Compound & Space group & lab value & Functional & Remark & Highest Γ-point phonon frequency [cm-1] \\
\hline
S1 Se1 Si1 & No. 24 & - & DFT (r2SCAN) & without LO-TO splitting & 531 \\
F6 Na2 Pb1 & No. 162 & - & DFT (r2SCAN) & without LO-TO splitting & 517 \\
As3 Ca2 Li3 Mg1 & No. 160 & - & r2SCAN+rVV10 & without LO-TO splitting & 452 \\
Ca2 Ga1 Mg1 N3 & No. 8 & - & DFT (r2SCAN) & without LO-TO splitting & 691 \\
Br1 I3 Rb1 Tl1 & No. 107 & - & DFT (r2SCAN) & without LO-TO splitting & 167 \\
β-BBO (BaB$_2$O$_4$) & - & - & hybrid DFT (HSE06) & without LO-TO splitting & 1565 \\
Au1 Cu2 Nb1 Se4 & No. 111 & - & DFT (r2SCAN) & without LO-TO splitting & 302 \\
Br2 I1 La1 & No. 11 & - & r2SCAN+rVV10 & without LO-TO splitting & 153 \\
ordered Ga$_{0.5}$Al$_{0.5}$WO$_4$ & No. 8 & - & DFT (r2SCAN) & without LO-TO splitting & 882 \\
eitelite Na$_2$Mg(CO$_3$)$_2$ & - & - & DFT (r2SCAN) & without LO-TO splitting & 1450 \\
Cl1 O4 V1 & No. 4 & - & r2SCAN+rVV10 & without LO-TO splitting & 959 \\
Rb2CO3 & P63/mmc & - & DFT (r2SCAN) & without LO-TO splitting & 1408 \\
MoO3 & Pc & MoO3 (orthorhombic alpha, Pnma): highest zone-centre phonon = 996 cm⁻¹ (300 K, micro-Raman) & DFT (r2SCAN) & without LO-TO splitting & 1022 \\
Nd1 O3 Sc1 & No. 62 & highest zone-centre phonon = 667 cm⁻¹ (295 K, polarized Raman) & DFT (r2SCAN) & without LO-TO splitting & 669 \\
B3 MgSe & - & - & r2SCAN+rVV10 & without LO-TO splitting & 277 \\
Ge2 O6 Th1 & No. 155 & - & DFT-PBEsol & without LO-TO splitting & 802 \\
TbScO3 & Pnma & - & DFT (r2SCAN) & without LO-TO splitting & 669 \\
cubic perovskite CsCaF$_3$ & No. 221 & - & DFT (r2SCAN) & without LO-TO splitting & 370 \\
Na2 Pt1 S2 & No. 71 & - & r2SCAN+rVV10 & without LO-TO splitting & 361 \\
Li2BiInS4 & P2/c & - & DFT (r2SCAN) & without LO-TO splitting & 315 \\
Ag1 Cu1 S2 Tl2 & No. 11 & - & DFT (r2SCAN) & without LO-TO splitting & 318 \\
As3 Cd2 I1 & No. 15 & - & r2SCAN+rVV10 & without LO-TO splitting & 265 \\
Ba2 Br6 Ca1 & No. 189 & - & r2SCAN+rVV10 & without LO-TO splitting & 154 \\
Al2 Be1 Se4 & No. 227 & - & r2SCAN+rVV10 & without LO-TO splitting & 465 \\